Calculated properties

According to PBE+D3(BJ), ordered ZnS0.25Se0.25Te0.5 (space group No. 6) has a volume of 25 Å³/atom.

According to PET-MAD-S 1.6 (machine-learned potential), Ti3NiSi4 (space group Pmc21) (-1% biaxial strain in the (001) plane) has a volume of 14 Å³/atom.

According to MACE-MPA-0 (machine-learned potential), NbVN2 (space group No. 51) has a volume of 10 Å³/atom.

At the PET-OMat-S (machine-learned potential) level, ordered Ba0.5Ca0.5ZrO3 (space group No. 123) shows a volume of 15 Å³/atom.

According to PET-OMAD-S (machine-learned potential), Sn2Si3CGe4 (space group No. 44) (biaxially strained by +2% in the (001) plane) has a volume of 22 Å³/atom.

At the MACE-MPA-0 (machine-learned potential) level, Mn3Ga (space group No. 221) shows a volume of 13 Å³/atom.

According to MACE-MPA-0 (machine-learned potential), orthorhombic LaBa2Cu3O7 has a volume of 14 Å³/atom.

According to r2SCAN, Co4GeSi3 (space group R3) (at 3 GPa) has a volume of 11 Å³/atom.

At the optB86b-vdW level, fcc Ni shows a volume of 11 Å³/atom. As measured, it has a volume of 10.94 Å³/atom (293 K, diffraction).

According to CHGNet 0.3.0 (machine-learned potential), PtPdGeSi (space group No. 11) (biaxially strained by -0.5% in the (100) plane) has a volume of 16 Å³/atom.

According to PBEsol, rock-salt TiN has a volume of 9 Å³/atom. In experiments on it, the volume is 9.49 Å³/atom (diffraction).

According to SevenNet-0 (machine-learned potential), CuIn2 (space group R3m) has a volume of 21 Å³/atom.

According to PBE+D2, Nowotny–Juza LiMgAs (under uniaxial strain of +1.5% in the [001] direction) has a volume of 19 Å³/atom.

According to PBEsol, Ru2PtNi (space group P3m1) (-1.5% biaxial strain in the (0001) plane) has a volume of 13 Å³/atom.

According to SevenNet-0+D3(BJ) (machine-learned potential), ordered In0.25Ga0.75Te0.5Se0.5 (space group No. 156) (biaxially strained by -0.8% in the (0001) plane) has a volume of 28 Å³/atom.

According to LDA, KScSn2O6 (space group No. 38) (at a pressure of 4 GPa) has a volume of 13 Å³/atom.

According to revPBE+D3(BJ), GeSiO4 (space group Cmmm) (-1% uniaxial strain along [100]) has a volume of 9 Å³/atom.

At the LDA level, Zn2STe (space group P63mc) (P3m1 order with 50% unlike pairs) shows a volume of 23 Å³/atom.

At the PBE level, elpasolite (K2NaAlF6) shows a volume of 14 Å³/atom. Experimentally, K2NaAlF6 (Fm-3m) has a volume of 13.36 Å³/atom (diffraction).

At the PBE level, TiPtSi (space group No. 216) shows a volume of 17 Å³/atom.

According to CHGNet 0.3.0 (machine-learned potential), full-Heusler FeCo2Ge (at a pressure of 2.5 GPa) has a volume of 12 Å³/atom.

At the PET-OMAD-S (machine-learned potential) level, Zr2HfO6 (space group No. 139) (at a pressure of 6 GPa) shows a volume of 10 Å³/atom.

At the LDA level, LaFe4P12 (space group No. 204) (biaxially strained by +1.5% in the (001) plane) shows a volume of 14 Å³/atom. Experimentally, unstrained LaFe4P12 (Im-3) has a volume of 14.13 Å³/atom (diffraction).

At the r2SCAN level, ordered Mg0.5Cd0.5WO4 (space group No. 3) (under uniaxial strain of +3.6% in the [001] direction) shows a volume of 12 Å³/atom.

At the PET-OMat-S (machine-learned potential) level, K2CdSe2O6 (space group No. 166) (biaxially strained by +1% in the (0001) plane) shows a volume of 17 Å³/atom. In experiments on unstrained K2CdSe2O6 (R-3m), the volume is 16.14 Å³/atom (298 K, diffraction).

According to SevenNet-l3i5 (machine-learned potential), Ti2NbN3 (space group No. 164) has a volume of 10 Å³/atom.

At the SevenNet-0 (machine-learned potential) level, ZrGeSi2O8 (space group No. 5) shows a volume of 19 Å³/atom.

At the PBE level, LaVO3 (space group No. 62) (biaxially strained by +0.5% in the (001) plane) shows a volume of 12 Å³/atom. Measurements on unstrained LaVO3 (Pnma) find a volume of 12.11 Å³/atom (diffraction).

According to PBE, HfTi2V2N5 (space group No. 160) (biaxially strained by +0.8% in the (0001) plane) has a volume of 10 Å³/atom.

At the PET-MAD-S 1.6 (machine-learned potential) level, Sn2Pb3Si3 (space group No. 160) (biaxially strained by -1% in the (0001) plane) shows a volume of 31 Å³/atom.

According to PBE+SOC, cubic GeS (space group No. 225) has a volume of 20 Å³/atom. In the lab, GeS (Pnma) shows a volume of 20.54 Å³/atom (diffraction).

According to PET-OMat-S+D3(BJ) (machine-learned potential), BaFe2HfO6 (space group No. 146) has a volume of 13 Å³/atom.